Computed values

Calculations on the Pd-Au compound Pd4Au3 in C2/m, no. 12 with DFT (r2SCAN) yield a mean atomic volume of 16.4 A^3/atom.
With r2SCAN+U, we obtain for MnBiSrSbO6 in Pc, no. 7 a mean atomic volume of 13.3 A^3/atom.
Calculations on BaEuAg2 in Pmn21 with DFT (r2SCAN) yield a mean atomic volume of 32.4 A^3/atom.
Calculations on BaPbPdF6 (barium lead palladium fluoride) in Aea2, no. 41 with DFT (r2SCAN) yield a mean atomic volume of 17.2 A^3/atom.
With DFT (r2SCAN), we obtain for NpAm2O6 (neptunium americium oxide) in P-3m1, no. 164 a mean atomic volume of 13.1 A^3/atom.
With DFT (r2SCAN), we obtain for Y4Rh7Ge6 (yttrium rhodium germanide) in Im-3m, no. 229 a mean atomic volume of 17.2 A^3/atom.
With DFT (r2SCAN), we obtain for the Sr-Pd-Ag compound Sr5PdAg2 in Pbam, no. 55 a mean atomic volume of 35.4 A^3/atom.
With DFT (r2SCAN), we obtain for Zr5GaSb3 (zirconium gallium antimonide) in P63/mcm, no. 193 a mean atomic volume of 21.1 A^3/atom.
Calculations on Sn3S2Br2 in C2/m with r2SCAN+rVV10 yield a mean atomic volume of 28.3 A^3/atom.
Calculations on D019 Co3Mo with DFT (r2SCAN) yield a mean atomic volume of 11.5 A^3/atom. Experiment gives it a volume of 11.69 Å³/atom (diffraction).
Calculations on the Ca-Y-Zn compound CaYZn10 in Pmmm, no. 47 with DFT (r2SCAN) yield a mean atomic volume of 16.8 A^3/atom.
Calculations on Sn2Sr6NS in Fm-3m, no. 225 with r2SCAN+rVV10 yield a mean atomic volume of 31.5 A^3/atom.
With r2SCAN+rVV10, we obtain for Sr2HgBiP (strontium mercury bismuth phosphide) in P21/m, no. 11 a mean atomic volume of 32.3 A^3/atom.
Calculations on the Mg-Co-Zn compound MgCo4Zn8 in I4/mmm, no. 139 with DFT (r2SCAN) yield a mean atomic volume of 13.6 A^3/atom.
Calculations on the Ni-Pt compound Ni8Pt in I4/mmm, no. 139 with DFT (r2SCAN) yield a mean atomic volume of 11.1 A^3/atom.
Calculations on V3RhN in Pm-3m with DFT (r2SCAN) yield a mean atomic volume of 11.9 A^3/atom.